Calculated properties

At the WC level, MgPt2In [P4/mmm, no. 123] (remark: doubtful: it includes the strain energy of another functional's geometry) shows an enthalpy of formation of -0.68 eV per atom.
At the r²SCAN level, ordered Cd0.5Hg0.5CN2 [R-3m, no. 166] (1/1 SL) shows an enthalpy of formation of 0.21 eV per atom.
According to SCAN, ordered RbSr0.5Ca0.5P [P-4m2, no. 115] has an enthalpy of formation of -0.90 eV per atom.
According to WC, A15 Ti3Pt (remark: doubtful: it includes the strain energy of another functional's geometry) has an enthalpy of formation of -0.67 eV per atom.
According to SevenNet-0 (machine-learned potential), Os2MnCoSn8 [P422, no. 89] (1/1 SL) has an enthalpy of formation of -0.03 eV per atom.
At the GGA-PBEsol level, TaRhAu [I4mm] shows an enthalpy of formation of -0.37 eV per atom.
According to PBEsol+DMFT, LaCoBi2 [P4/nmm] has a largest lasting magnetic moment of any d shell in the paramagnetic regime of 0.816 μB, a max. instantaneous d moment of 1.556 μB and a quasiparticle mass enhancement of 2.558.
According to PET-OMat-S+D3(BJ) (machine-learned potential), CuPN2 [I-42d] has an average volume per atom of 9.5 A^3/atom.
Experimentally, NbSiAs (P4/nmm) has a volume of 16.04 Å³/atom (diffraction). According to GGA-PBEsol, NbSiAs [P4/nmm] has an average volume per atom of 15.8 A^3/atom.
At the r²SCAN level, HfZrTi2Ge2 [P21/m] (2 + 2 superlattice) shows a calculated bandgap of 0.00 eV.
At the evGW0@PBEsol level, chalcopyrite CuBSe2 [I-42d] shows a calculated bandgap of 2.12 eV.
According to PBEsol+DMFT, ordered ZrVGe0.5Si0.5 [P4mm, no. 99] has a largest lasting magnetic moment of any d shell in the paramagnetic regime of 0.169 μB, a max. instantaneous d moment of 1.860 μB and a quasiparticle mass enhancement of 1.201.
At the optB88-vdW level, K4ZnCdPbSn [Cm, no. 8] (remark: doubtful: it includes the strain energy of another functional's geometry) shows an enthalpy of formation of -0.26 eV per atom.
At the AM05 level, HfTaSi [Pnma, no. 62] shows a R(589 nm) of 51.82 %, an index of refraction n for 589 nm light of 3.591, an optical extinction coefficient at a wavelength of 589 nm of 2.956, an index of refraction n for 193 nm light of 1.968 and an optical extinction coefficient at a wavelength of 193 nm of 2.208.
At the GGA-PBEsol level, Au6CuPdIn2 [P3m1] (1 + 1 superlattice) shows an electronic DOS in a window of about ±0.4 eV centered on the Fermi energy of 0.355 states/eV per atom.
According to r²SCAN, CuHg2GaS4 [I-42m, no. 121] has an enthalpy of formation of -0.44 eV per atom.
According to SCAN+rVV10, CsZnP [P6_3/mmc, no. 194] has a mh* (harmonic average over directions) of 0.217 m₀.
At the PBEsol+D3(BJ) level, a sheet of GaAlSeS (two layers, parallel, Se over Se) (remark: doubtful) shows an electron affinity of 3.71 eV.
At the r²SCAN level, A15 V3Ga [Pm-3n, no. 223] shows an average volume per atom of 13.5 A^3/atom.
According to BEEF-vdW, Sr3Zn [P4/mmm, no. 123] has an electronic DOS in a window of about ±0.4 eV centered on the Fermi energy of 1.029 states/eV per atom.
At the LDA level, InSn [P-3m1, no. 164] (2/2 SL) shows an electronic DOS in a window of about ±0.4 eV centered on the Fermi energy of 0.500 states/eV per atom.
According to GGA-PBEsol, TiGaRuIr [P3m1, no. 156] (3/3 SL) has an incompressibility of 242 GPa.
According to BEEF-vdW, ordered RbSr0.5Ca0.5As0.5P0.5 [Pmm2, no. 25] (1/1 SL) has an incompressibility of 20 GPa.
At the r²SCAN level, MoSi2-type Au2Al [I4/mmm] shows an incompressibility of 148 GPa.
According to r²SCAN, Co2ZrSiGe [Cmmm] (1 + 1 superlattice) has a calculated density of 7.443 g/cm³, a mean NN distance of 2.379 Å, a unit cell dimension a of 5.311 Å, a cell length b of 9.775 Å, a c of 5.326 Å and an average nearest-neighbor distance around Si (CN = 5) of 2.262 Å.
When BaS3 (P-421m) is measured, the density is 3.94 g/cm³ (single crystal, X-ray density, X-ray diffraction). According to HSE, BaS3 [Aea2] has a unit cell dimension a of 7.083 Å, a cell length b of 8.553 Å, a c of 7.607 Å, a calculated density of 3.366 g/cm³, a mean NN distance of 2.327 Å and an average nearest-neighbor distance around Ba (CN = 9) of 3.318 Å.
According to LDA, Fe2CoNi4W [P4/mmm] (2 + 2 superlattice) (remark: doubtful: it includes the strain energy of another functional's geometry) has an enthalpy of formation of -0.05 eV per atom.
At the HSE level, anti-ThCr2Si2-type Gd2BiO2 shows an enthalpy of formation of -2.74 eV per atom.
At the WC level, Sn2MoWO8 [Imm2] (1 + 1 superlattice) (remark: doubtful: it includes the strain energy of another functional's geometry) shows an enthalpy of formation of -1.73 eV per atom.
At the RPA@r2SCAN level, NaCuBrI [P3m1, no. 156] shows an enthalpy of formation of -1.09 eV per atom.
At the GGA-PBEsol level, Na2ZnFeF6 [C2/m, no. 12] (1/1 SL) shows an average nearest-neighbor distance around Zn (CN = 6) of 2.042 Å and an average nearest-neighbor distance around Fe (CN = 6) of 2.073 Å.
According to HSE, Pd3CuIn [C2/c] has an electronic DOS in a window of about ±0.4 eV centered on the Fermi energy of 0.273 states/eV per atom.